Simulation summary

Q: What does r2SCAN give for Ba2GeSe4 (P21/m)?
A: The cell volume per atom is 31.6 Å^3/atom.
In the lab, it shows a volume of 30.72 Å³/atom (diffraction).

Q: What does PBEsol give for Pt2Ni3CuAl6 (Amm2)?
A: The cell volume per atom is 12.8 Å^3/atom.

Q: What does evGW0@r2SCAN give for Mg2PbZnTe4 (Pm) (uniaxial [100] strain of +1.5%)?
A: The optical absorption threshold at 10 per micron is 2.849 eV, the reflectance R at λ = 589 nm is 23.77 %, the n(589 nm) is 2.903, the extinction coefficient k at 589 nm is 0.000, the n(193 nm) is 1.925 and the extinction coefficient k at 193 nm is 2.085.

Q: What does SevenNet-l3i5 (machine-learned potential) give for Ba6SSe3Te2 (C2/m)?
A: The E_form is -1.97 eV/atom.

Q: What does PET-OMat-S (machine-learned potential) give for VTa8 (I4/mmm)?
A: The lowest Γ-point phonon frequency excluding acoustic modes (imaginary reported as negative) is 71.76 cm-1.

Q: What does PET-MAD-S 1.6 (machine-learned potential) give for Li2Ge2S3 (C2/m)?
A: The bulk modulus K is 25 GPa.

Q: What does vdW-DF-cx give for C7H4NiO2S7 (C2/c) (at p = 4 GPa)?
A: The electron effective mass m* is 1.82 m0.

Q: What does rev-vdW-DF2 give for Mo4S3SeTe4 (P3m1) (ε_biax = +3% in the (0001) plane)?
A: The calculated bandgap energy is 0.00 eV.

Task: estimate the HSE06 result for ScCr2Ge2 (I4/mmm).
Answer: cell volume per atom 17.4 Å^3/atom

Task: estimate the SevenNet-l3i5 (machine-learned potential) result for PtNi4Al5 (P4/m) (ε_biax = -3% in the (001) plane).
Answer: energy difference ΔE with respect to the unstrained lattice 2.705 meV atom⁻¹ and mean in-plane normal stress in the tension-positive convention -0.970 GPa

Q: What does PBEsol give for Sr2CPNIBr (Pm) (same cell size and shape as Ba2CPNIBr)?
A: The calculated bandgap energy is 2.74 eV.

Q: What does rev-vdW-DF2 give for Ge2Sn3S2Se8 (P3m1)?
A: The cell volume per atom is 24.1 Å^3/atom.

Task: estimate the PET-MAD-S 1.6 (machine-learned potential) result for Ti2NbAl9 (C2/m) (ε_biax = +1% in the (001) plane).
Answer: energy difference ΔE with respect to the unstrained lattice 2.152 meV atom⁻¹ and mean in-plane normal stress in the tension-positive convention 2.164 GPa

Task: estimate the LDA result for Ga2Al2AsSb3 (C2) (remark: doubtful: it includes the strain energy of another functional's geometry).
Answer: E_form -0.19 eV/atom

Task: estimate the PBEsol result for MnNi5Ag6 (Immm) (remark: without LO-TO splitting).
Answer: highest phonon wavenumber at q = 0 (without LO–TO splitting) 240 cm-1

Q: What does r2SCAN+rVV10 give for Cl (Pbca) (remark: doubtful: it relaxed to a cell whose proportions differ from the given one's by over 8%)?
A: The hole effective mass (harmonic mean over directions) is 2.632 m0.